Q: What does DFT (r2SCAN) give for Ba2ZrPbO6 (barium zirconium lead oxide) (#12)?
A: The volume is 15.3 Å³ per atom.

Task: estimate the hybrid DFT (HSE06) result for O9Pb3RuTiZr (#38) (under biaxial strain of +2.4% in the (100) plane).
Answer: volume 13.5 Å³ per atom

Task: estimate the hybrid DFT (HSE06) result for SiSn (#58).
Answer: volume 26.9 Å³ per atom

Q: What does N12 give for BaZrO3 (barium zirconium oxide) (#140)?
A: The volume is 14.5 Å³ per atom.
Experimentally, BaZrO3 (Pm-3m) has a volume of 14.73 Å³/atom (diffraction).

Task: estimate the SevenNet-l3i5 (machine-learned potential) result for Fe2Co4AlSi (P4/nmm).
Answer: volume 11.4 Å³ per atom

Q: What does PET-OMat-S (machine-learned potential) give for intermetallic CuAg5 (#65)?
A: The volume is 16.9 Å³ per atom.

Q: What does PET-OMAD-S (machine-learned potential) give for Hg2ZnSb2 (mercury zinc antimonide) (#156) (under biaxial strain of -1% in the (0001) plane)?
A: The volume is 24.8 Å³ per atom.

Q: What does r2SCAN+D3(BJ) give for C10H8N2S2 (P21/c) (at 6 GPa)?
A: The volume is 8.4 Å³ per atom.
In the lab, C10H8N2S2 (P21/c) at ambient pressure shows a volume of 10.94 Å³/atom (153 K, diffraction).

Q: What does DFT (r2SCAN) give for Ti2MoWAg6Al6 (Fmmm)?
A: The volume is 16.2 Å³ per atom.

Task: estimate the hybrid DFT (HSE06) result for Ni4AgPdSn8 (C2/m) (-3% biaxial strain in the (001) plane).
Answer: volume 18.7 Å³ per atom

Q: What does MS2 give for CoSn (Pm-3m)?
A: The volume is 15.2 Å³ per atom.

Q: What does EAM (force field) give for intermetallic W8Pt (#139)?
A: The volume is 16.0 Å³ per atom.

Q: What does DFT (LDA) give for Hg3Se4Te2Zn3 (#156)?
A: The volume is 27.0 Å³ per atom.

Task: estimate the DFT (LDA) result for CrB3 (chromium boride) (#166).
Answer: volume 7.6 Å³ per atom

Q: What does hybrid DFT (HSE06) give for Sc5SiTe4 (#87) (under biaxial strain of +4.5% in the (001) plane)?
A: The volume is 26.2 Å³ per atom.

Q: What does DFT (r2SCAN) give for SrCoPdO6 (strontium cobalt palladium oxide) (#149)?
A: The volume is 13.1 Å³ per atom.

Q: What does DFT-PBEsol give for Cu5MgS5Se (#156) (under biaxial strain of +1.5% in the (0001) plane)?
A: The volume is 18.4 Å³ per atom.

Q: What does PET-OMat-S (machine-learned potential) give for CoSnO3 (R-3) (-1% uniaxial strain along [0001])?
A: The volume is 11.7 Å³ per atom.

Q: What does DFT-PBEsol give for S4SeSn8Te3 (#12) (-2% axial strain in the [001] direction)?
A: The volume is 26.4 Å³ per atom.

Q: What does PET-OMat-S+D3(BJ) (machine-learned potential) give for GaAlAs2 (gallium aluminum arsenide) (#115)?
A: The volume is 22.9 Å³ per atom.

Task: estimate the DFT (r2SCAN) result for CsAlS2 (cesium aluminum sulfide) (#15) (-0.75% axial strain in the [010] direction).
Answer: volume 31.1 Å³ per atom

Q: What does hybrid DFT (HSE06) give for GaS (gallium sulfide) (#139)?
A: The volume is 17.9 Å³ per atom.
As measured, GaS (P63/mmc) has a volume of 21.57 Å³/atom (diffraction).

Q: What does hybrid DFT (HSE06) give for CsNa2SbSe4 (#121) (+1.6% axial strain in the [100] direction)?
A: The volume is 34.5 Å³ per atom.

Q: What does DFT-PBEsol give for intermetallic FeCo9Pt2 (#156) (under biaxial strain of +1% in the (11-20) plane)?
A: The volume is 11.7 Å³ per atom.

Q: What does MS2 give for intermetallic ScIr2Cd (#225)?
A: The volume is 16.2 Å³ per atom.

Task: estimate the MACE-MPA-0 (machine-learned potential) result for Bi2O6Te (#64) (+1% axial strain in the [010] direction).
Answer: volume 14.2 Å³ per atom

Q: What does PET-OMat-S (machine-learned potential) give for intermetallic TaVAu4Ni2 (#21)?
A: The volume is 15.5 Å³ per atom.

Q: What does DFT-PBEsol give for intermetallic Ta2Fe3Ni4 (#12)?
A: The volume is 12.0 Å³ per atom.

Task: estimate the DFT (r2SCAN) result for intermetallic Pt2CuAl (#10) (+2% axial strain in the [001] direction).
Answer: volume 14.3 Å³ per atom

Q: What does r2SCAN+D3(BJ) give for C8H20AsLiO4 (C2/c) (at 12 GPa)?
A: The volume is 6.2 Å³ per atom.

Task: estimate the PET-OMat-S+D3(BJ) (machine-learned potential) result for F6NS2Sb (#12).
Answer: volume 16.8 Å³ per atom

Task: estimate the DFT-PBEsol result for Ge2S2TeZn (#164).
Answer: volume 20.0 Å³ per atom